PET-MAD-S 1.6 (machine-learned potential) run on HfZr3Si8 in P-1 finished: compression modulus = 125 GPa
PET-OMat-S (machine-learned potential) run on Co5Pt2Fe7 in P4/mmm (remark: without LO-TO splitting) finished: ω_max(Γ) = 270 cm-1
DFT-r2SCAN run on Mo2Ta in Fd-3m finished: unit cell dimension a = 7.407 Å, density = 12.19 g/cc, mean NN distance = 2.769 Å
r²SCAN+rVV10 run on C6H12N2PdS4 in P-1, external pressure of 1.5 GPa (remark: doubtful) finished: electron effective mass m* = 5.53 m₀
PBEsol+DMFT run on O1-NiO2 finished: maximum long-time d-shell magnetic moment in the paramagnetic phase = 0.000 Bohr magnetons, largest unscreened (instantaneous) d-shell local moment = 1.191 Bohr magnetons
PET-MAD-S 1.6 (machine-learned potential) run on Mn2B in Fddd finished: average volume per atom = 8.6 Å^3/atom [expt.: Mn2B (I4/mcm): volume 9.29 Å³/atom (diffraction)]
LDA+SOC run on MnSc3Mg2S8 in R-3m (remark: doubtful: the smearing may have much effect on the result) finished: magnetic moment per atom = 0.29 μB/atom
DFT-r2SCAN run on Ru2Ge in P-62m finished: density = 10.67 g/cc, mean NN distance = 2.423 Å, unit cell dimension a = 6.197 Å, c = 3.858 Å, Ru-site bond distance averaged over the first neighbor shell = 2.734 Å
DFT-PBEsol run on HfZr2N in Cmmm finished: average volume per atom = 17.3 Å^3/atom
DFT-r2SCAN run on ordered Ni5Se0.5S3.5 in P1 finished: formation energy = -0.33 eV atom⁻¹
DFT-r2SCAN run on ZrPt6Ag in Cmmm, P4/mmm order finished: unit cell dimension a = 5.655 Å, b = 5.670 Å, c = 7.977 Å, density = 17.78 g/cc, mean NN distance = 2.818 Å
MACE-MPA-0 (machine-learned potential) run on In2RuYb in Cmcm finished: average volume per atom = 22.3 Å^3/atom